DFT results

Compound  Space group  System  measured  Functional  Remark  Result
orthorhombic BaPtAs2  Cmcm  c < a < b setting  a = 4.66, b = 17.119, c = 4.608 Å (X-ray diffraction, on the paper's own axes)  DFT (r2SCAN)  -  lattice constant a 4.705 angstrom; lattice constant b 17.201 angstrom; c 4.646 angstrom
C-doped polar orthorhombic HfO2 (Pca2₁) with C on 6.25% of cation sites  -  zero stress, one Hf30C2O64 special quasirandom structure (SQS)  -  hybrid DFT (HSE06)  not checked against measurements  a 5.243 angstrom; b 5.048 angstrom; lattice parameter c 5.062 angstrom
AlN with dual cation substitution by Ca (4.17%) and Si (4.17%) in the layered-hexagonal (h-BN-type) phase, layers held planar  -  zero stress, one Al44Ca2Si2N48 special quasirandom structure (SQS)  -  DFT-PBEsol  not checked against measurements  a 3.323 angstrom; lattice parameter c 4.170 angstrom
anatase-structured TiO2  -  (001) film clamped to the lattice of LaNiO3, space group I41/amd, the ideal anatase cell's axes a ≤ b  -  r²SCAN+rVV10  not checked against measurements  lattice constant a 3.806 angstrom; lattice constant b 3.806 angstrom; c 9.418 angstrom; Vf.u. 34.10 Å^3
ThCr2Si2-type BaRu2As2  -  -  a = 4.152, c = 12.25 Å (ThCr2Si2-type tetragonal, 300 K, powder XRD)  DFT (r2SCAN)  -  lattice constant a 4.162 angstrom; c 12.409 angstrom
Mo3B2  P4/mbm  -  a = 6, c = 3.15 Å (U3Si2 type)  DFT-PBEsol  -  lattice constant a 5.9834 angstrom; c 3.1263 angstrom
polar orthorhombic (Pca21) ZrO2 with Ge on 3.12% of the cation sites and Ti on 3.12% of the cation sites  -  stress-free, one quasi-random Zr30GeTiO64 cell  -  DFT (LDA)  not checked against measurements  a 5.215 angstrom; b 4.997 angstrom; lattice parameter c 5.018 angstrom
rock salt AlN with Be on 8.33% of the cation sites and O on 8.33% of the anion sites  -  stress-free, one quasi-random Al44Be4N44O4 cell  -  r²SCAN+rVV10  not checked against measurements  a 4.019 angstrom